Cd3ZnS3Se (Pm, No. 6), [010] axis strained by +2.25%, remaining dimensions unchanged | DFT-LDA | harmonic mean of the directional hole effective masses 0.340 mₑ | strain energy per atom 3.591 meV atom⁻¹ | uniaxial stress σ (positive in tension) 2.186 GPa
orthorhombic tridymite (silica) (C2221, No. 20), (001) in-plane biaxial strain of +2% | HSE06@PBE | calculated Eg (direct) 7.210 eV; vs experiment: unstrained SiO2 (P42/mnm): optical gap 8.75 eV (single crystal, 290 K, optical absorption threshold)